GeSb2Se2Te2, neutral Ge vacancy defect in a sheet, supercell size: 28 atoms by HSE06@PBE → theoretical maximum bandgap in the neighbourhood of the Fermi energy 0.932 eV, theoretical energy gap between occupied and unoccupied states 0.932 eV
Ga2TeSe (#160), at a (0001) biaxial strain of -1.2%, indices referred to the ordered structure's axes by r2SCAN+D3(BJ) → theoretical maximum bandgap in the neighbourhood of the Fermi energy 0.938 eV, theoretical energy gap between occupied and unoccupied states 0.938 eV [measured: GaTe0.5Se0.5 (alloy, monoclinic, C2/m): band gap 1.8 eV (nanostructure, photoluminescence)]
Ge4OS3 (Pm), In substituting for Ge (site 2 of 4), 12.5% In by rev-vdW-DF2 → theoretical maximum bandgap in the neighbourhood of the Fermi energy 0.866 eV, theoretical energy gap between occupied and unoccupied states 0.000 eV
SnSi3Ge4 (#25) by PW91 → theoretical maximum bandgap in the neighbourhood of the Fermi energy 0.274 eV, theoretical energy gap between occupied and unoccupied states 0.274 eV
Ge3Si3N8 (#5) by TPSS → theoretical maximum bandgap in the neighbourhood of the Fermi energy 3.204 eV, theoretical energy gap between occupied and unoccupied states 3.204 eV
In2GaAlO6 (#146), neutral In-on-Al antisite defect, supercell size: 40 atoms by PBEsol → theoretical maximum bandgap in the neighbourhood of the Fermi energy 2.076 eV, theoretical energy gap between occupied and unoccupied states 2.076 eV
MgZnO2 (P3m1) by PBEsol+D3(BJ) → theoretical maximum bandgap in the neighbourhood of the Fermi energy 1.560 eV, theoretical energy gap between occupied and unoccupied states 1.560 eV [measured: Mg0.5Zn0.5O (alloy): band gap 4.5 eV (film)]
Si5GeN8 (#82), Si-site In (site 2 of 2), 10% In substitution by HSEsol → theoretical maximum bandgap in the neighbourhood of the Fermi energy 3.823 eV, theoretical energy gap between occupied and unoccupied states 0.000 eV, total magnetization of the cell 1 Bohr magnetons, largest local magnetic moment (spin contribution) 0.098 Bohr magnetons
TiO2 (C2), Al substituting for Ti (site 4 of 4), 25% Al by HSE06 → theoretical maximum bandgap in the neighbourhood of the Fermi energy 3.162 eV, theoretical energy gap between occupied and unoccupied states 1.804 eV, total magnetization of the cell 1 Bohr magnetons, largest local magnetic moment (spin contribution) 0.437 Bohr magnetons [measured: undoped TiO2 (anatase, I41/amd): band gap 3.2 eV]
In2Al2P3As (#38), neutral As-on-Al antisite defect (next to 4 P), supercell size: 32 atoms by HSE06@PBE → theoretical maximum bandgap in the neighbourhood of the Fermi energy 0.821 eV, theoretical energy gap between occupied and unoccupied states 0.821 eV
In2AlN3 (#156), Al-site Si (site 2 of 2), on 1 of 6 sublattice sites by r2SCAN → theoretical maximum bandgap in the neighbourhood of the Fermi energy 0.205 eV, theoretical energy gap between occupied and unoccupied states 0.000 eV
cubic SrTiO3 (Pm-3m) by r2SCAN+rVV10 → theoretical maximum bandgap in the neighbourhood of the Fermi energy 2.257 eV, theoretical energy gap between occupied and unoccupied states 2.257 eV [measured: band gap 3.24 eV (powder, diffuse reflectance)]
alpha-quartz SiO2, neutral O interstitial, supercell size: 27 atoms by HSE06@PBE → theoretical maximum bandgap in the neighbourhood of the Fermi energy 7.335 eV, theoretical energy gap between occupied and unoccupied states 7.335 eV [measured: undoped SiO2 (quartz, P3121): band gap 9.0 eV (approximate)]
gamma-In2Se3 (#169) by PBEsol+D3(BJ) → theoretical maximum bandgap in the neighbourhood of the Fermi energy 1.037 eV, theoretical energy gap between occupied and unoccupied states 1.037 eV [measured: band gap 2.0 eV (γ, approximate)]
GeSiO4 (#20), Si-site Sb, on 1 of 4 sublattice sites by HSE06@PBE → theoretical maximum bandgap in the neighbourhood of the Fermi energy 2.307 eV, theoretical energy gap between occupied and unoccupied states 1.684 eV, total magnetization of the cell 1 Bohr magnetons, largest local magnetic moment (spin contribution) 0.181 Bohr magnetons
Cd2HgSe3 (#156), neutral Cd vacancy defect (site 2 of 2), supercell size: 24 atoms by HSE06 (remark: doubtful: the moment doesn't fit the electron count, so bands are partly filled on this k-mesh) → theoretical maximum bandgap in the neighbourhood of the Fermi energy 0.858 eV, theoretical energy gap between occupied and unoccupied states 0.000 eV, total magnetization of the cell 0.500 Bohr magnetons, largest local magnetic moment (spin contribution) 0.169 Bohr magnetons
HfSnS2Se2 (#156), neutral Sn vacancy defect, supercell size: 24 atoms by HSEsol → theoretical maximum bandgap in the neighbourhood of the Fermi energy 1.303 eV, theoretical energy gap between occupied and unoccupied states 1.303 eV
K2TaNbO6 (#225), neutral Ta-on-Nb antisite defect, supercell size: 40 atoms by PBE → theoretical maximum bandgap in the neighbourhood of the Fermi energy 1.749 eV, theoretical energy gap between occupied and unoccupied states 1.749 eV [measured: undoped KTa0.5Nb0.5O3 (alloy): band gap 3.6 eV]
InGaSeTe (#160) by LAK → theoretical maximum bandgap in the neighbourhood of the Fermi energy 0.605 eV, theoretical energy gap between occupied and unoccupied states 0.605 eV
MoSeTe (P-6m2), Sb substituting for Te, 1 in 8 by LDA → theoretical maximum bandgap in the neighbourhood of the Fermi energy 0.239 eV, theoretical energy gap between occupied and unoccupied states 0.000 eV
Pb5Zr3Ti2O15 (#8) by r2SCAN → theoretical maximum bandgap in the neighbourhood of the Fermi energy 3.076 eV, theoretical energy gap between occupied and unoccupied states 3.076 eV
tetragonal LiInO2, Li-site Mn, on 1 of 8 sublattice sites by HSE03 (remark: doubtful: the moment doesn't fit the electron count, so bands are partly filled on this k-mesh) → theoretical maximum bandgap in the neighbourhood of the Fermi energy 1.181 eV, theoretical energy gap between occupied and unoccupied states 0.000 eV, total magnetization of the cell 4.75 Bohr magnetons, largest local magnetic moment (spin contribution) 4.563 Bohr magnetons [measured: LiInO2 (I41/amd): optical gap 4.0 eV (from a Tauc plot, at an unstated temperature, by diffuse reflectance, on a powder)]
ZnMgSeTe (P3m1), neutral Mg-on-Zn antisite, 36-atom cell by HSE06@PBE → theoretical maximum bandgap in the neighbourhood of the Fermi energy 1.399 eV, theoretical energy gap between occupied and unoccupied states 1.399 eV
Mg3ZnS4 (Pm-3m) by HSE03 → theoretical maximum bandgap in the neighbourhood of the Fermi energy 0.996 eV, theoretical energy gap between occupied and unoccupied states 0.996 eV